crystal	symmetry	case	lab value	functional	remark	result
BeZn₂Te₃	P3m1, trigonal	at 1 GPa	-	LDA+U	-	lowest optical phonon frequency at Γ (imaginary shown as negative) 39.53 cm⁻¹
Sc₂ZrGaC	P4/mmm, tetragonal	-	-	WC	-	density of states within about 0.4 eV of the Fermi energy 0.405 states/eV per atom
AuPAs	P3m1, trigonal	-	-	PBEsol	without LO-TO splitting	highest optical phonon frequency at Γ 294 cm⁻¹
Mg6Ir2Au	P-3m1	-	-	r²SCAN	-	room-temperature resistivity 18.0 uOhm cm
Cr₃Si	Pm-3n, cubic	ε_biax = -3.6% in the (110) plane	unstrained Cr3Si (Pm-3n): volume 11.81 Å³/atom (diffraction)	PET-OMat-S (machine-learned potential)	-	average volume per atom 11.0 Å³ per atom
TaMoGe2Si2	Amm2	-	-	SevenNet-l3i5 (machine-learned potential)	-	modulus of rigidity (Hill average) 83.17 GPa; Young's modulus (Voigt–Reuss–Hill average) 215.0 GPa; ν_H 0.292; polycrystalline P-wave velocity 5.664 km/s; shear sound speed (polycrystalline) 3.067 km/s; elastic-constant Debye temperature T_D 413.4 K
NbPt	Pmma	+1.6% uniaxial strain along [001]	-	LDA (VWN)	-	density of states within about 0.2 eV of the Fermi energy 0.875 states/eV per atom; average Fermi velocity 3.951 10⁵ m/s
C54 TiSi₂	-	-2.4% uniaxial strain parallel to [100]	-	HSEsol	-	lowest optical phonon frequency at Γ (imaginary shown as negative) 200.9 cm⁻¹
NaInZrF₆	P312, trigonal	lattice fixed to that of NaInTiF₆	-	G0W0+BSE	-	E_b (lowest direct exciton) 1.390 eV; energy of the lowest optically active exciton 5.994 eV; refractive index n at 589 nm with electron-hole interaction 1.633
Ba₂AgAu₄Bi₃	P-4m2, tetragonal	-	-	PBEsol	-	average volume per atom 26.9 Å³ per atom
Mg₂GeO₄	Fd-3m, cubic	-	-	r²SCAN	-	largest normal-mode wavenumber at the simulation cell's Brillouin-zone center 771.4 cm⁻¹
ordered Ge₀.₅Si₀.₅O₂	Cmmm, orthorhombic	(010) biaxial strain, ε_∥ = +1.6%, ε_⊥ = 0	-	r²SCAN	-	average nearest-neighbor distance ⟨d_NN⟩ 1.827 Å; distance from silicon to the closest atom in its first coordination shell 1.810 Å; first-shell Si bond distance (max.) 1.827 Å
ordered Sr₀.₇₅Ca₀.₂₅O	Pm-3m, cubic	+0.5% uniaxial strain parallel to [001]	-	r²SCAN	-	average volume per atom 16.6 Å³ per atom
InB₄N₄P	R3m, rhombohedral	-	-	r²SCAN	-	theoretical band gap 0.00 eV
ordered CdSe₀.₂Te₀.₈	R3m, rhombohedral	lattice fixed to that of Hg₅SeTe₄	unstrained CdSe0.2Te0.8 (alloy, F-43m): band gap 1.43 eV (photoluminescence)	HSE06	-	theoretical minimum direct band gap 1.215 eV
Rb₂InScS₄	P2/m, monoclinic	-	-	r²SCAN	-	theoretical band gap 1.83 eV
PdNb2Te6	C2/m	-	-	rVV10	without LO-TO splitting	highest optical phonon frequency at Γ 224 cm⁻¹
NaSnAs	R3m, rhombohedral	-	-	MS2	-	average volume per atom 27.2 Å³ per atom
Zn₄SSeTe₂	I-42m, tetragonal	-	-	PET-MAD-S 1.6 (machine-learned potential)	-	average volume per atom 24.7 Å³ per atom
HgZn₂CdSSe₃	Cm, monoclinic	ε_biax = +1.5% in the (001) plane	-	r2SCANh	-	theoretical band gap 1.32 eV
RuAuZnSn	F-43m, cubic	-	-	r²SCAN	-	density ρ 12.28 g/cc; average nearest-neighbor distance ⟨d_NN⟩ 2.767 Å; lattice parameter along the a axis 6.389 Å; ⟨d⟩ from the Au site to its 8 NNs 2.767 Å
Li₃VSe₂Te₂	Cmm2, orthorhombic	lattice fixed to that of Li₃NbSe₂Te₂	-	HISS	-	theoretical minimum direct band gap 2.695 eV
Ag₂AlBSe₄	I-4, tetragonal	-	-	LDA	-	average volume per atom 20.7 Å³ per atom
ordered NbSe₀.₇₅S₁.₂₅	Cm, monoclinic	-	-	PBEsol+DMFT	-	maximum long-time d-shell magnetic moment in the paramagnetic phase 0.191 Bohr magnetons; maximum instantaneous local moment of a d shell 1.696 Bohr magnetons; quasiparticle mass renormalization 1.126
ScTlSnBr₆	P312, trigonal	-	-	SCAN0	-	theoretical band gap 4.46 eV
Sc₅In	P-62m, hexagonal	-	-	optB86b-vdW	-	E_f -0.14 eV per atom
Cu₂S	C2/m, monoclinic	-	Cu2S (chalcocite, P21/c): density 5.785 g/cm³	rVV10	-	density ρ 5.707 g/cc; average nearest-neighbor distance ⟨d_NN⟩ 2.316 Å; lattice parameter along the a axis 7.221 Å; unit-cell parameter b 3.877 Å; cell angle beta (conventional cell) 94.51 deg; ⟨d⟩ from the S site to its 6 NNs 2.432 Å
LiScSSe	Cc, monoclinic	-	-	PBEsol	-	relative permittivity ε_r (electronic contribution, averaged over directions) 5.011; n_avg (long-wavelength limit, mean over directions) 2.239
TaWMo₂Si₈	Pmmm, orthorhombic	-	-	r²SCAN	-	lattice parameter along the a axis 3.212 Å; unit-cell parameter b 6.454 Å; cell parameter along the c axis 7.901 Å; density ρ 7.921 g/cc; average nearest-neighbor distance ⟨d_NN⟩ 2.609 Å
ZrTa2Nb2	C2/m	-	-	PBEsol	-	lowest optical phonon frequency at Γ (imaginary shown as negative) 69.32 cm⁻¹
Ba₃InO	Pm-3m, cubic	-	-	PBEsol	-	average volume per atom 31.8 Å³ per atom
MgCuInTe₂S	Cm, monoclinic	-	-	LDA	-	mixing energy relative to MgCuInTe₃ and MgCuInS₃ in the Cm structure 35.40 meV/atom